formula & symmetry & case & theory & result & lab value \\
\hline
MoSeS & P-3m1 & - & hybrid DFT (HSE06) & calculated energy band gap 0.99 eV & MoSeS (P3m1): optical gap 1.78 eV (film, 1 layer, 0 K, photoluminescence of the neutral exciton) \\
Ca$_{4}$ZrN$_{3}$ & P2$_{1}$/m & wavelength: 633, thickness: 10 & DFT (r2SCAN) & yellowness (b*) -11; chroma 11; α$_{sol}$ (flat surface) 68 %; visible light transmittance of a film 10 nm thick 64 %; width of the photon-energy interval showing hyperbolic behaviour 1.03 eV; polarization contrast in reflectance at 633 nm 18 points & - \\